Simulation summary

crystal & symmetry & case & measured & method & remark & result \\
\hline
BaMgAg2In2 & P-3m1 & - & - & r²SCAN & - & density of states N(E) averaged over approximately EF ± 0.2 eV 0.469 states/eV per atom; isotropically averaged Drude plasma energy 4.696 eV; in-plane Drude plasma frequency 5.593 eV; ħω_p,c 1.899 eV; orientation-averaged ρλ product 17.32 10⁻¹⁶ Ω m²; basal-plane ρλ 12.53 10⁻¹⁶ Ω m² \\
HfTiAg2 & No. 99 & - & - & TPSS & - & density of states N(E) averaged over approximately EF ± 0.2 eV 0.577 states/eV per atom; average vF 4.192 10⁵ m/s \\
BaAu2P4 & I4/mmm & - & - & LDA & - & density of states N(E) averaged over approximately EF ± 0.2 eV 0.408 states/eV per atom \\
Al2TeS & R3m & on the lattice of Ga2TeS & - & r²SCAN & - & density of states N(E) averaged over approximately EF ± 0.2 eV 0.216 states/eV per atom; average vF 6.475 10⁵ m/s \\
MgScZnGa & No. 47 & - & - & SCAN+rVV10 & - & density of states N(E) averaged over approximately EF ± 0.2 eV 0.341 states/eV per atom; average vF 7.094 10⁵ m/s \\
WMoSi2 & P4mm & - & - & r²SCAN & - & density of states N(E) averaged over approximately EF ± 0.2 eV 0.304 states/eV per atom; average vF 4.423 10⁵ m/s; isotropically averaged Drude plasma energy 3.516 eV; in-plane Drude plasma frequency 3.636 eV; ħω_p,c 3.262 eV; orientation-averaged ρλ product 21.20 10⁻¹⁶ Ω m² \\
TiNb2Si2C5 & No. 156 & - & - & AM05 & - & density of states N(E) averaged over approximately EF ± 0.2 eV 0.373 states/eV per atom \\
Ta3Ti2CN4 & No. 156 & - & - & GGA-PBEsol & - & density of states N(E) averaged over approximately EF ± 0.2 eV 0.547 states/eV per atom; near-EF spin polarization 5.13 %; G_Hill 186.5 GPa; E_Hill 465.7 GPa; elastic tensor component C11 584.1 GPa; elastic tensor component C12 179.7 GPa \\
Nb6PdGa & Pm-3 & - & - & BLYP & - & density of states N(E) averaged over approximately EF ± 0.2 eV 1.523 states/eV per atom \\
Mo & Pm-3n & - & - & HSE & - & density of states N(E) averaged over approximately EF ± 0.2 eV 0.393 states/eV per atom \\
Ag2GaSn & No. 123 & - & - & HISS & - & density of states N(E) averaged over approximately EF ± 0.2 eV 0.260 states/eV per atom; average vF 13.68 10⁵ m/s \\
La2PtGe3 & No. 44 & - & - & HISS & - & density of states N(E) averaged over approximately EF ± 0.2 eV 0.355 states/eV per atom \\
Cr3Si-type V3Pt & - & uniaxial strain ε = +0.75% along [110] & - & r²SCAN & - & density of states N(E) averaged over approximately EF ± 0.2 eV 1.372 states/eV per atom; strain energy per atom 0.618 meV per atom; axial stress under uniaxial loading (tensile positive) 1.930 GPa \\
BaMgAu2Zn2 & No. 164 & - & - & r2SCAN+D3(BJ) & - & density of states N(E) averaged over approximately EF ± 0.2 eV 0.498 states/eV per atom \\
Hg2SnGeSb4 & No. 82 & - & - & SCAN+rVV10 & - & density of states N(E) averaged over approximately EF ± 0.2 eV 0.081 states/eV per atom \\
CoRh7 & Fm-3m & - & - & WC & not the ground state & density of states N(E) averaged over approximately EF ± 0.2 eV 1.360 states/eV per atom; near-EF spin polarization 0.16 %; max. atomic spin moment ms 1.924 Bohr magnetons \\
Hf2RuPd & No. 225 & - & - & LDA & - & density of states N(E) averaged over approximately EF ± 0.2 eV 0.751 states/eV per atom; average vF 4.706 10⁵ m/s \\
L10 NiPt & P4/mmm & - & Ni0.5Pt0.5 (alloy, Fm-3m): ordered moment 0.28 μB (for Ni, magnetic diffuse neutron scattering) & HSE & - & density of states N(E) averaged over approximately EF ± 0.2 eV 0.363 states/eV per atom; near-EF spin polarization -39.48 %; max. atomic spin moment ms 1.290 Bohr magnetons \\
BaLaPd2P2 & No. 164 & at p = 3 GPa & - & MS0 & - & density of states N(E) averaged over approximately EF ± 0.2 eV 0.243 states/eV per atom \\
SrPt3Al2 & No. 191 & - & - & SCAN & - & density of states N(E) averaged over approximately EF ± 0.2 eV 0.284 states/eV per atom \\
Ti3NbN4 & I4/mmm & - & - & HISS & - & density of states N(E) averaged over approximately EF ± 0.2 eV 0.336 states/eV per atom \\
Ba2IrZnN & No. 123 & uniaxial strain ε = -2% along [110] & - & N12 & - & density of states N(E) averaged over approximately EF ± 0.2 eV 0.467 states/eV per atom; strain energy per atom 0.613 meV per atom; axial stress under uniaxial loading (tensile positive) -0.389 GPa \\
CuAsTe & No. 164 & - & - & optB86b-vdW & - & density of states N(E) averaged over approximately EF ± 0.2 eV 0.340 states/eV per atom \\
La2PdSi & No. 38 & - & - & HSE & - & density of states N(E) averaged over approximately EF ± 0.2 eV 0.302 states/eV per atom; average vF 2.610 10⁵ m/s \\